[PBE] PbTiO3 (Amm2), on the lattice of PbZrO3: calculated min. direct gap = 2.875 eV
[HSE06@PBE] ZnCdRh4O8 (F-43m, no. 216): calculated min. direct gap = 2.331 eV
[PBE0@PBE] α-trisilicon tetranitride (P31c, no. 159), -0.8% biaxial strain in the (0001) plane: calculated min. direct gap = 7.059 eV [experimental value: unstrained Si3N4 (P31c): optical gap 5.6 eV (powder, diffuse reflectance edge)]
[GW (G0W0@PBE)] MgCdZnO3 (P3m1, no. 156), +3% uniaxial strain along [0001]: calculated min. direct gap = 1.049 eV